[PET-MAD-S 1.6 (machine-learned potential)] HgZnCd4Se5Te (No. 8): formation energy = -0.7 eV atom⁻¹
[DFT-HSE06] Hg4Zn3STe6 (No. 8): formation energy = -0.4 eV atom⁻¹
[rev-vdW-DF2] Ga3Bi2SbSe6Te3 (P31m): formation energy = -0.3 eV atom⁻¹
[SevenNet-0 (machine-learned potential)] ordered Ta0.75Nb0.25Fe3 (No. 229): formation energy = -0.1 eV atom⁻¹
[PET-OMat-S (machine-learned potential)] AlFe5V4 (No. 123): formation energy = -0.2 eV atom⁻¹
[DFT-r2SCAN] Ni2Mn3Cr (No. 38) (remark: doubtful: it includes the strain energy of another functional's geometry): formation energy = 0.4 eV atom⁻¹
[PET-MAD-S 1.6 (machine-learned potential)] SnHgPb2Te3Se (No. 6): formation energy = -0.4 eV atom⁻¹
[SCAN] Nb3B2 (P4/mbm) (remark: doubtful: it includes the strain energy of another functional's geometry): formation energy = -0.6 eV atom⁻¹
[optB86b-vdW] La2SnO5 (Pbam) (remark: doubtful: it includes the strain energy of another functional's geometry): formation energy = -3.0 eV atom⁻¹
[DFT (LDA)] TiMn2S4 (No. 12) (remark: doubtful: it includes the strain energy of another functional's geometry): formation energy = -1.1 eV atom⁻¹
[DFT-HSE06] SnZnCs2Te2Se2 (No. 5): formation energy = -0.8 eV atom⁻¹
[WC] Ga4Al2PSb3As2 (P1) (remark: doubtful: it includes the strain energy of another functional's geometry): formation energy = -0.2 eV atom⁻¹
[PET-MAD-S 1.6 (machine-learned potential)] Zr2Cu (I4/mmm): formation energy = -0.1 eV atom⁻¹; vs expt.: formation enthalpy = -33 kJ/mol, or -0.114 eV per atom (by calorimetry)
[DFT-HSE06] Al6PAs2Sb3 (No. 8): formation energy = -0.4 eV atom⁻¹
[DFT-HSE06] GaInLa2O6 (No. 14): formation energy = -2.7 eV atom⁻¹
[DFT-HSE06] Ga5SbAs2Se3 (No. 25): formation energy = -0.5 eV atom⁻¹